Computed values

formula & space group & case & method & remark & calculated band gap [eV] & observed \\
\hline
cubic perovskite rubidium zinc fluoride & No. 221 & shear strain of +0.75% between the [110] and [001] directions & HSE06@PBE & - & 6.3 & - \\
sellaite (magnesium fluoride) & - & under an applied pressure of 5 GPa & GLLB-SC & - & 13.1 & MgF2 (P42/mnm) at ambient pressure: band gap 12.0 eV \\
IrRhCu$_6$ & No. 187 & under an applied pressure of 4 GPa & PBE & - & 0.0 & - \\
KLaZr2Se6 & P4/mmm & at 1.5 GPa & HSE06 & doubtful: the step to a band edge, which was taken from another method's bands, may not hold here & 0.4 & - \\
Ru$_2$Nb$_3$N$_5$ & No. 166 & under an applied pressure of 6 GPa & LDA & - & 0.0 & - \\
Ba2ZrTiO6 & P4/mmm & at 8 GPa & PBEsol & - & 1.9 & Ba2ZrTiO6 (alloy, Pm-3m) at ambient pressure: band gap 3.3 eV (diffuse reflectance) \\
selenium (Se) & No. 152 & +1.5% strain along [0001], no Poisson relaxation & HSE06@PBE & doubtful: the k-points may have missed a band edge, or a crossing of bands & 0.9 & unstrained Se (grey (trigonal), P3121): band gap 1.8 eV \\
Sr2HfSnO6 & I4/m & - & HSE06@PBE & - & 5.6 & - \\
CuTe & - & sheet & r2SCAN & - & 0.0 & - \\
ordered Cd$_{0.2}$Zn$_{0.8}$S & No. 160 & uniaxial strain ε = +2.25% along [0001] & PBEsol & - & 1.4 & Cd0.2Zn0.8S (alloy, F-43m): band gap 3.25 eV (film, 190 nm, optical absorption) \\
YScInN$_3$ & No. 156 & - & LAK & - & 1.7 & - \\
boron phosphide (BP) & - & ultrathin sheet & PBEsol+D3(BJ) & - & 0.9 & - \\
CdInS$_2$Cl & No. 10 & - & GW (G0W0 from PBEsol) & - & 1.4 & - \\
NaLiTe2 & P63/mmc & -0.75% biaxial strain in the (0001) plane & PBEsol+D3(BJ) & - & 0.0 & - \\
NaCl-type lithium iodide & - & under an applied pressure of 2 GPa & HSE06@PBE & - & 5.3 & LiI (rock salt, Fm-3m) at ambient pressure: band gap 6.1 eV (mostly low-temperature values) \\
ordered MoTe$_{1.75}$S$_{0.25}$ & No. 8 & - & HSE06@PBE & - & 1.0 & - \\
Ba$_4$Mg$_2$In$_2$Si$_3$Ge & No. 42 & uniaxial strain ε = +1% along [001] & PBE & - & 0.0 & - \\
Na2TeO3 & Pma2 & +0.75% uniaxial strain along [100] & HSE06@PBE & - & 3.6 & - \\
NiAgSi$_4$ & No. 123 & under an applied pressure of 6 GPa & revPBE & doubtful: it relaxed to a cell whose proportions differ from the given one's by over 8% & 0.0 & - \\
HgZn$_2$S$_3$ & No. 156 & (0001)-plane biaxial strain: +1% & PBEsol & - & 0.4 & - \\
AgCuSn & No. 139 & - & PBEsol+D3(BJ) & - & 0.0 & - \\
ordered Sn$_{0.5}$Ge$_{0.5}$C$_7$ & No. 115 & under an applied pressure of 16 GPa & PBE0@PBE & - & 3.4 & - \\
Sb2Se2Te & R3m & - & HSE06@PBE & doubtful: the step to a band edge, which was taken from another method's bands, may not hold here & 0.2 & - \\
Cs$_2$YAsSe & No. 187 & - & PBE0 & doubtful: the step to a band edge, which was taken from another method's bands, may not hold here & 1.2 & - \\
monoclinic HgLi$_4$GeO$_4$ & No. 12 & at 12 GPa & SCAN & - & 0.0 & - \\
ZrO2 & Pca21 & +3% biaxial strain in the (100) plane, other dimensions held & PBEsol & - & 3.5 & unstrained ZrO2 (phase not stated): band gap 6.0 eV (298 K) \\
rock-salt NaCl & - & - & PBE & - & 5.0 & band gap 8.75 eV (at an uncertain temperature) \\
chromium disilicide (CrSi$_2$) & No. 181 & - & PBE & - & 0.3 & band gap 0.35 eV (C40, thermal gap, resistivity and Hall effect) \\
cesium magnesium trichloride (CsMgCl$_3$) & No. 166 & - & HSE06 & - & 6.6 & CsMgCl3 (P63/mmc): band gap 8.5 eV \\
AgBiO$_2$ & No. 99 & under an applied pressure of 6 GPa & PBEsol & - & 0.0 & - \\
AlB5N6 & Amm2 & at 4.5 GPa & GFN1-xTB (tight binding) & - & 0.6 & - \\
ordered In$_{0.5}$Ga$_{1.5}$O$_3$ & No. 8 & under an applied pressure of 3 GPa & PBEsol & - & 1.9 & In0.5Ga1.5O3 (alloy): band gap 4.55 eV (film) \\